DFT results

compound, symmetry, method, bulk modulus K [GPa], experiment
SrLaO4, #8, r2SCAN meta-GGA, 68, -
nickel digermanide, #225, DFT (PBEsol), 124, -
Bi2FeInO6, Pc, r2SCAN+U, 100, -
Be4Hf3ScGe4, #164, DFT (PBEsol), 133, -
Na2TaH6, P-62m, r2SCAN meta-GGA, 52, -
AuHg2, I4/mcm, r2SCAN meta-GGA, 62, -
K5Na2LiSi8, Pbca, r2SCAN meta-GGA, 20, -
MnNi2O3, #164, r2SCAN meta-GGA, 199, -
MgMnF4, Cmmm, r2SCAN+U, 100, -
Bi3Al2GaInAs, #25, r2SCAN meta-GGA, 47, -
Ti2YLaO5S2, #129, r2SCAN meta-GGA, 131, -
CuBS2, #161, r2SCAN meta-GGA, 48, -
Cu2N4H12SO4, #82, r2SCAN+U, 31, -
silica, #155, DFT (PBEsol), 64, "SiO2 (rutile-type (stishovite), P42/mnm): bulk modulus = 302 GPa (ultrasonic interferometry)"
Zr4PtN3, #194, r2SCAN meta-GGA, 223, -
Nb2SiTe4, #14, r2SCAN+rVV10, 40, -